Task: estimate the PBEsol result for Si5Ge2Sn3 (Imm2).
Answer: cell volume per atom 24.5 Å³/atom

Q: What does r2SCAN give for Cr3WB4 (Pc)?
A: The cell volume per atom is 8.8 Å³/atom.

Q: What does PET-OMat-S (machine-learned potential) give for Cs2NaTiCl6 (Fm-3m) (under 6 GPa pressure)?
A: The cell volume per atom is 24.4 Å³/atom.

Q: What does SG4 give for tetragonal rutile SnO2?
A: The cell volume per atom is 12.2 Å³/atom.
In the lab, it shows a volume of 11.91 Å³/atom (diffraction).

Task: estimate the PBEsol result for Ni2AgCu5 (C2/m) (under biaxial strain of -2% in the (010) plane).
Answer: cell volume per atom 11.5 Å³/atom

Task: estimate the PBEsol result for Cd2GeSiN4 (I-42m) (-1.5% biaxial strain in the (001) plane).
Answer: cell volume per atom 12.1 Å³/atom

Q: What does r2SCAN give for Zr2MoAu (P4/mmm)?
A: The cell volume per atom is 19.2 Å³/atom.

Task: estimate the mBEEF result for SrCaMgPAs (Cmc21) (+1.2% biaxial strain in the (100) plane).
Answer: cell volume per atom 26.7 Å³/atom